Computed values

| Crystal | Space group | Case | Functional | Remark | Calculated energy band gap [eV] | expt. |
|---|---|---|---|---|---|---|
| monoclinic Al2In3PSb4(010) slab | #8 | 8.8-Å-thick slab | HSE06 hybrid DFT | - | 1.47 | - |
| orthorhombic H3GaNF3 | #39 | - | PBEsol+D3(BJ) | - | 5.34 | - |
| HfO2 | - | (100)-oriented film, about 7 Å thick, with selenium in place of the outermost oxygen | WC | - | 0.00 | - |
| tetragonal ZnNi4Sc5(110) slab | #123 | 4.5-Å-thick slab | HSE06 hybrid DFT | - | 0.00 | - |
| AgIn4 | I4/m | (110) surface, 19.5 Å film | DFT (PBEsol) | - | 0.00 | - |
| orthorhombic ZnAgRbS2 | #67 | - | r²SCANh | - | 2.92 | ZnAgRbS2 (alloy, I4/mmm): band gap 2.05 eV (UV-vis diffuse reflectance) |
| rhombohedral IrO3 | #167 | - | r2SCAN meta-GGA | - | 0.00 | - |
| Zr4TiN5 | I4/m | (110) surface, 20.1 Å film | HSE06 hybrid DFT | - | 0.00 | - |
| AgPdF4 | - | (100)-oriented film, ~11 Å slab cut parallel to {110} of the tetragonal parent structure, with Cl occupying the outermost F sites | HSE03 | - | 0.00 | - |
| tetragonal CuFeO | #129 | atomically thin sheet, 2 layers thick | HSE06 hybrid DFT | not the ground state | 0.00 | - |
| monoclinic SbSeO | #5 | atomically thin sheet, 4 layers thick | rVV10 | - | 0.94 | - |
| La4Al2O | I4/mmm | - | r²SCAN+D3(BJ) | - | 0.00 | - |